Calculated properties

kotulskite (palladium monotelluride); AM05; volume 21.0 Å³ per atom [experimental value: volume 21.17 Å³/atom (diffraction)]
ZrTi2Pt3Si3 (P3m1, trigonal); HSE; volume 17.4 Å³ per atom
Hg6SSe5 (P3m1, trigonal); PET-OMat-S (machine-learned potential); elastic constant C44 13.10 GPa; Poisson's ratio (Hill average) 0.340; longitudinal speed of sound in a polycrystal 2.861 km/s; transverse speed of sound in a polycrystal 1.408 km/s; elastic Debye temperature 151.2 K
Nb4Ge3Sn (Pm, monoclinic); r²SCAN; lowest optical phonon at the zone centre (negative if imaginary) -90.26 cm⁻¹
Sr2AuBi (Fm-3m, cubic); r²SCAN (remark: without LO-TO splitting); highest zone-center phonon frequency 116 cm⁻¹
Ti2MnVPt4 (Cmmm); HSE; theoretical band gap 0.00 eV
Hg3Ga3Sb2AsTe3 (Cm, monoclinic); HSE (remark: doubtful: it includes the strain energy of another functional's geometry); energy of mixing from HgGaSbTe and HgGaAsTe in the R3m structure -1.239 meV/atom
calcium hexafluorotitanate (CaTiF6) (Fm-3m, cubic); HSE; theoretical smallest direct gap 7.133 eV
Na2TlPO4 (I-42m, tetragonal); GGA-PBEsol; mean electronic relative permittivity 3.444; long-wavelength refractive index (mean over directions) 1.856; birefringence (extraordinary less ordinary index) 0.015
Be5STe4 (Imm2, orthorhombic); PET-OMAD-S (machine-learned potential); shear modulus (Hill average) 42.34 GPa; Young's modulus (Hill average) 103.8 GPa; Poisson's ratio (Hill average) 0.226; longitudinal speed of sound in a polycrystal 4.992 km/s; transverse speed of sound in a polycrystal 2.971 km/s; elastic Debye temperature 358.7 K
La3MgN (P4/mmm, tetragonal); GGA-PBEsol; elastic constant C33 49.60 GPa; elastic constant C44 37.32 GPa; Drude plasma energy (mean over directions) 4.119 eV; Drude plasma energy (in the basal plane) 4.233 eV; Drude plasma energy (along c) 3.879 eV; resistivity times mean free path, ρλ (mean over directions) 13.63 10⁻¹⁶ Ω m²
NiAu5 (Cmmm, orthorhombic); GGA-PBEsol; density of states within about 0.2 eV of the Fermi level 0.457 states/eV per atom; shear modulus (Hill average) 27.01 GPa; Young's modulus (Hill average) 77.16 GPa; Poisson's ratio (Hill average) 0.429; longitudinal speed of sound in a polycrystal 3.455 km/s; transverse speed of sound in a polycrystal 1.221 km/s